DFT results

Crystal & Space group & Case & Theory & Remark & Result & experiment \\
\hline
copper germanium selenide (010) & Cc & film thickness 6.0 Å & MACE-MPA-0+D3(BJ) (machine-learned potential) & - & surface energy per unit area 0.58 J/m^2 & - \\
PtZrSi (010) & Pnma & film thickness 5.9 Å & DFT-PBE & - & average nearest-neighbor distance ⟨d$_{NN}$⟩ 2.548 Å; z$_{max}$ − z$_{min}$ of the slab's atomic positions 4.226 Å; smallest interatomic separation 2.363 Å & - \\
α-Zr & P63/mmc & (10-10) surface, 13.8 Å film & DFT-PBE & - & density of states within about 0.2 eV of the Fermi energy 1.268 states/eV per atom & - \\
HfTi3O8 & Immm & - & LAK & doubtful: it includes the strain energy of another functional's geometry & formation energy per atom -3.51 eV/atom & - \\
Cd$_5$STe$_4$ (11$\bar{2}$0) & R3m & film thickness 6.7 Å & DFT-PBE & - & valence band maximum below the vacuum level 4.97 eV & - \\
orthorhombic CuS & Cmcm & - & DFT-PBEsol & - & density of states within about 0.4 eV of the Fermi energy 0.334 states/eV per atom & - \\
molybdenum trioxide-II & P2$_1$/m & freestanding sheet, 2 ML & DFT-PBE & - & valence band maximum below the vacuum level 8.45 eV & MoO3 (Pnma): ionisation energy = 9.5 eV \\
Fe$_8$CN & Fm$\bar{3}$m & - & MACE-MPA-0 (machine-learned potential) & - & average volume per atom 10.7 Å3/atom & - \\
CdHgZnS3 & Imm2 & - & DFT (LDA) & without LO-TO splitting & ω$_{max}$(Γ) 307 1/cm & - \\
Zr$_2$CN & P4/mmm & neutral N self-interstitial (N$_{i}$), 32-atom host supercell & r²SCAN+SOC & - & density of states within about 0.4 eV of the Fermi energy 0.230 states/eV per atom & - \\
Ni$_2$CoSi$_6$ & Immm & - & DFT-PBEsol & - & average volume per atom 12.7 Å3/atom & - \\
diphosphorus triselenide & P2$_1$/c & freestanding sheet, 2 ML & DFT (LDA) & - & electron affinity χ 3.62 eV & - \\
Cd3Zn3S5Te & P3m1 & - & DFT-r2SCAN & - & computed largest spacing between adjacent energy levels near the Fermi level 0.603 eV; computed highest occupied to lowest unoccupied eigenvalue gap 0.603 eV & - \\
Al$_3$CoRu$_2$ & Cmmm & - & DFT-PBE & - & density of states within about 0.2 eV of the Fermi energy 0.736 states/eV per atom & - \\
3R-molybdenum disulfide & R3m & - & LDA (VWN) & - & computed direct band gap 1.781 eV & - \\
trinickel silicide & R$\bar{3}$m & Au replacing Ni (Au$_{Ni}$), +1.2% equibiaxial strain parallel to (111), Au doping level 4.17% & DFT-PBEsol & - & unit cell dimension a 4.953 Å; c-axis lattice parameter 6.025 Å; average nearest-neighbor distance at the 12-coordinate dopant site 2.548 Å; relative change in mean atomic volume 1.281 % & - \\
PtCs$_2$C$_2$ (11$\bar{2}$0) & P$\bar{3}$m1 & film thickness 11.5 Å & DFT-PBEsol & - & computed bandgap 1.12 eV & - \\
hcp cobalt (0001) & P6$_3$/mmc & film thickness 9.9 Å & DFT-PBE & doubtful: it includes the strain energy of another functional's geometry & surface energy per unit area 2.15 J/m^2 & Co (β (HCP), P63/mmc): mean surface energy = 2.1 J/m² \\
Ru5Ir & P-6m2 & Ag substituting for Ru (site 2 of 3), 20% Ag & DFT-PBEsol & doubtful: the average over energy may be far from the value at the Fermi level itself, and can even change the other way & density of states within about 0.4 eV of the Fermi energy 0.909 states/eV per atom & - \\
copper & - & - & DFT-r2SCAN & - & average volume per atom 11.5 Å3/atom & volume = 11.81 Å³/atom (diffraction) \\
SnMo$_3$Te$_8$ & Pm & freestanding sheet, 2 ML & PBE+D3(BJ) & - & average nearest-neighbor distance ⟨d$_{NN}$⟩ 2.776 Å; geometric thickness (center to center of the outermost atoms) 25.18 Å; mean interlayer spacing ⟨d⟩ 13.89 Å & - \\
In$_2$SrBaO$_5$ & Cc & neutral In vacancy (V$_{In}$) (4-fold site), 36-atom host supercell & DFT-PBE & doubtful: the moment doesn't fit the electron count, so bands are partly filled on this k-mesh & net spin magnetic moment per cell 2.778 Bohr magnetons; maximum site-projected spin moment 0.714 Bohr magnetons & - \\
GaCu$_2$BSe$_4$ & I$\bar{4}$ & - & DFT-PBEsol & without LO-TO splitting & ω$_{max}$(Γ) 542 1/cm & - \\
CoNiSi2 & Pmc21 & (010) surface, 11.7 Å film & DFT-r2SCAN & - & electron work function 4.17 eV & - \\
CoAl7 & C2/m & (010) surface, 4.3 Å film & DFT-PBEsol & doubtful & density of states within about 0.2 eV of the Fermi energy 0.739 states/eV per atom & - \\
tantalum diboride & Cmmm & - & LAK & - & density of states within about 0.4 eV of the Fermi energy 0.317 states/eV per atom & - \\
manganese selenide (001) & Fm$\bar{3}$m & film thickness 10.2 Å & DFT (LDA) & - & magnetization M 1.95 μ_B/atom & - \\
Al8Se5S3 & P3m1 & Cd substituting for Al (site 5 of 8), 1 in 24 & r²SCAN+D3(BJ) & doubtful & net spin magnetic moment per cell 1 Bohr magnetons & - \\
MgCu2-type Al$_2$Ca & - & Zn replacing Al (Zn$_{Al}$), 1/16 substitution & DFT-r2SCAN & - & density of states within about 0.4 eV of the Fermi energy 0.486 states/eV per atom & - \\
GaInSc$_2$O$_6$ & R3 & - & DFT-PBEsol & doubtful & hole eff. mass (directional harmonic avg.) 1.962 mₑ & - \\
In$_3$AlSe$_4$ & P1 & - & r²SCAN+D4 & - & average volume per atom 27.0 Å3/atom & - \\
GeSi$_5$N$_8$ & Pm & neutral N vacancy (V$_{N}$) (site 6 of 8), 28-atom host supercell & HSEsol & doubtful & computed largest spacing between adjacent energy levels near the Fermi level 2.388 eV; net spin magnetic moment per cell 0.021 Bohr magnetons; maximum site-projected spin moment 0.002 Bohr magnetons & - \\